First-principles data

Calculations on AgAuO₂Pb in C2/c with GGA-PBEsol (remark: doubtful) yield a mean electronic relative permittivity of 9.012 and a long-wavelength refractive index (mean over directions) of 3.002. Calculations on AsIn₂P in P4/mmm (under +2.25% shear between [001] and [110]) with MACE-MPA-0 (machine-learned potential) yield an energy relative to the unstrained cell of 0.858 meV/atom and a shear stress of 0.548 GPa. Calculations on Co₄NiRhRu₂ in P4/mmm with r²SCAN (remark: doubtful) yield a shear modulus (Hill average) of 82.73 GPa, a Young's modulus (Hill average) of 218.6 GPa, an elastic constant C11 of 269.5 GPa, an elastic constant C12 of 150.5 GPa, an elastic constant C13 of 186.8 GPa and an elastic constant C33 of 248.4 GPa. With PET-OMat-S (machine-learned potential), we obtain for Ni₅PdPtRu in P4/mmm a lowest optical phonon at the zone centre (negative if imaginary) of 104.2 cm⁻¹. With GGA-PBEsol, we obtain for CoGaNbRu in F-43m a net magnetic moment of 0.25 μB/atom. Calculations on Hf₂Se₈SiZr in P-42m with SevenNet-0 (machine-learned potential) yield a shear modulus (Hill average) of 18.74 GPa, a Young's modulus (Hill average) of 52.59 GPa, an elastic constant C11 of 118.0 GPa, an elastic constant C12 of 77.97 GPa, an elastic constant C13 of 74.32 GPa and an elastic constant C33 of 123.8 GPa. With MACE-MPA-0 (machine-learned potential), we obtain for Na2Sn2O5 in C2/m (remark: without LO-TO splitting) a highest zone-center phonon frequency of 750 cm-1. With r²SCAN, we obtain for Hf3SSeTe4 in P3m1 (at 4 GPa) a density of states within about 0.2 eV of the Fermi level of 0.192 states/eV per atom. With r2SCAN+rVV10, we obtain for MoPdTe4 in Cm a volume of 25.3 Å³/atom. With HSE, we obtain for BaCoSeSO8 in Cm (spins up-up-down) a net magnetic moment of 0.08 μB/atom. With r²SCAN, we obtain for Ti₂Tl₃ in Fdd2 (under +1.2% shear between [001] and [010]) a density of states within about 0.2 eV of the Fermi level of 0.647 states/eV per atom, an energy relative to the unstrained cell of 0.325 meV/atom and a shear stress of 0.406 GPa. Calculations on hcp Hf with r²SCAN yield a volume of 22.2 Å³/atom. Experiment gives it a volume of 22.35 Å³/atom (diffraction). Calculations on AuLaO₃ in Ama2 with TM yield a formation energy of -1.99 eV/atom. With HSE, we obtain for WNi5Al4 in P4/mmm (-1.5% biaxial strain in the (001) plane) a density of states within about 0.2 eV of the Fermi level of 0.400 states/eV per atom and a mean in-plane stress, positive in tension of -2.505 GPa. Calculations on Pd5Si2 in C2/c (at 4 GPa) with r²SCAN yield a volume of 14.4 Å³/atom. Calculations on CoTi in Pm-3m (uniaxially strained by -2.4% along [111]) with GGA-PBEsol (remark: doubtful) yield a net magnetic moment of 0.33 μB/atom.